{"compound": "WMo2VSeO7", "space_group": "No. 8", "method": "DFT (LDA)", "remark": "doubtful: it includes the strain energy of another functional's geometry", "E_f [eV per atom]": -2.11}
{"compound": "Cd3ZnSe4", "space_group": "No. 6", "system": "ε_[100] = +0.8%, uniaxial", "method": "DFT-PBEsol", "directional harmonic mean hole mass ⟨1/m_h*⟩⁻¹ [m0]": 0.184, "elastic strain energy [meV atom⁻¹]": 0.297, "σ (uniaxial, tension positive) [GPa]": 0.546}
{"compound": "TaSbO5", "space_group": "No. 6", "method": "DFT-r2SCAN", "theoretical band gap [eV]": 2.07}
{"compound": "CuPt-ordered GaAlAs2", "system": "ε_[0001] = -1.5%, uniaxial", "method": "DFT (LDA)", "remark": "without LO-TO splitting", "highest-frequency Γ mode without LO–TO splitting [cm-1]": 372}
{"compound": "MnPt5Ni6", "space_group": "No. 123", "system": "(001)-plane biaxial strain: +2%", "method": "DFT-PBEsol", "electronic DOS in a window of about ±0.4 eV centered on the Fermi energy [states/eV per atom]": 1.479, "spin polarisation near the Fermi level [%]": -23.16, "highest spin moment of any atom [μ_B]": 3.302, "elastic strain energy [meV atom⁻¹]": 5.934, "average in-plane stress (tensile positive) [GPa]": 3.418}
{"compound": "rock-salt CaSe", "space_group": "No. 225", "method": "DFT-r2SCAN", "cell volume per atom [Å³/atom]": 26.3}
{"compound": "AgMg2GaSe4", "space_group": "No. 31", "system": "(010)-plane biaxial strain: +3.6%", "method": "HSE06@PBE", "theoretical band gap [eV]": 2.17}
{"compound": "CoAg", "space_group": "No. 187", "system": "ε_[1-100] = -1.2%, uniaxial", "method": "EAM (force field)", "cell volume per atom [Å³/atom]": 14.2}
{"compound": "Sr2Ag5Zn5", "space_group": "No. 183", "method": "PET-OMat-S (machine-learned potential)", "lowest ω_opt(Γ) (< 0 if imaginary) [cm-1]": 56.40}
{"compound": "L10 NiCu", "space_group": "P4/mmm", "method": "DFT-PBEsol", "remark": "doubtful: the average over energy may be far from the value at the Fermi level itself, and can even change the other way", "electronic DOS in a window of about ±0.2 eV centered on the Fermi energy [states/eV per atom]": 1.422}
{"compound": "PtNiAl2", "space_group": "No. 123", "system": "sheared by +1.12% between the [010] and [001] axes", "method": "CHGNet 0.3.0 (machine-learned potential)", "lowest ω_opt(Γ) (< 0 if imaginary) [cm-1]": 81.51}
{"compound": "hexagonal ZnTe", "space_group": "No. 186", "system": "-3% strain along [0001], no Poisson relaxation", "experimental value": "ZnTe (P63mc): band gap = 2.3 eV (nanostructure, micro-photoluminescence of single nanowires at room temperature)", "method": "HSE06@PBE", "theoretical lowest direct bandgap [eV]": 2.095}
{"compound": "Zn2SbI", "space_group": "No. 187", "system": "pressure: 0.5 GPa", "method": "DFT-PBEsol", "cell volume per atom [Å³/atom]": 24.1}
{"compound": "Al2PAs", "space_group": "No. 166", "system": "+2% equibiaxial strain in (0001), other strain components zero", "method": "GFN1-xTB (tight binding)", "elastic strain energy [meV atom⁻¹]": 8.275, "average in-plane stress (tensile positive) [GPa]": 3.658}
{"compound": "Al2InN3", "space_group": "No. 164", "system": "(0001)-plane biaxial strain: +1%", "method": "HSE06@PBE", "theoretical band gap [eV]": 3.41}
{"compound": "cubic HfO2", "space_group": "Fm-3m", "experimental value": "HfO2 (monoclinic, P21/c): band gap = 5.7 eV", "method": "r2SCAN+SOC", "theoretical band gap [eV]": 4.34}
{"compound": "BaTi3O6", "space_group": "No. 155", "method": "DFT-PBEsol", "cell volume per atom [Å³/atom]": 11.7}
{"compound": "Na2ZnSiO4", "space_group": "No. 7", "system": "(001)-plane biaxial strain: +2.4%", "method": "revPBE", "effective mass of electrons [m0]": 0.43}
{"compound": "rhombohedral AgBiSe2", "space_group": "R-3m", "system": "+3.6% uniaxial strain along [11-20]", "method": "DFT (LDA)", "remark": "without LO-TO splitting", "highest-frequency Γ mode without LO–TO splitting [cm-1]": 159}
{"compound": "ZnAuAlO4", "space_group": "No. 160", "method": "PET-OMat-S (machine-learned potential)", "cell volume per atom [Å³/atom]": 11.7}
{"compound": "TaNbP2", "space_group": "No. 44", "method": "DFT-PBEsol", "cell volume per atom [Å³/atom]": 15.5}
{"compound": "InVO4", "space_group": "No. 63", "method": "DFT-PBE", "remark": "doubtful: it includes the strain energy of another functional's geometry", "E_f [eV per atom]": -2.02}
{"compound": "Sr2PbSnO6", "space_group": "No. 123", "method": "DFT-r2SCAN", "remark": "doubtful: the gap is so narrow that the bands may be crossed or inverted", "theoretical lowest direct bandgap [eV]": 1.012}
{"compound": "Mo4IrPt3", "space_group": "Pmm2", "system": "-2.25% biaxial strain in the (001) plane", "method": "PET-MAD-S 1.6 (machine-learned potential)", "cell volume per atom [Å³/atom]": 14.6}